First-principles data

When GaAlN2O8 in No. 5 ((001) plane strained biaxially by -0.8%) is calculated with HSE06@PBE, the calculated smallest valence-to-conduction band gap at the same k-point is 6.310 eV.
When CuPt in No. 123 (at a pressure of 6 GPa) is calculated with AM05, the mean Fermi speed is 4.053 10⁵ m/s.
When Sn4S4Se3Te in No. 6 is calculated with r2SCAN+rVV10, the cell volume per atom is 26 Å^3/atom.
When zincblende AlSb is calculated with GW (G₀W₀@LDA), the calculated E_g is 1.6 eV. Experiment gives AlSb (F-43m) a band gap of 1.6 eV (zincblende, 0 K).
We ran SevenNet-0 (machine-learned potential) on ordered Sn0.625Ge0.375O in No. 8 (remark: doubtful: it includes the strain energy of another functional's geometry) and found that its enthalpy of formation is -1.2 eV per atom.
When MoSSe in No. 187 is calculated with DFT-LDA, the calculated E_g is 0.6 eV. Experimentally, MoSSe (P3m1) has an optical gap of 1.78 eV (film, 1 layer, 0 K, photoluminescence of the neutral exciton).
When MnCo4Ni3 in No. 115 ((100) plane strained biaxially by -1.5%) is calculated with MEAM (force field), the strain energy per atom is 4.085 meV per atom and the average in-plane stress (tensile positive) is -3.994 GPa.
When MgZnSSe in No. 156 (+3% biaxial strain parallel to (0001), zero out-of-plane strain) is calculated with TASK, the reciprocal of the direction-averaged inverse hole effective mass is 0.688 m0.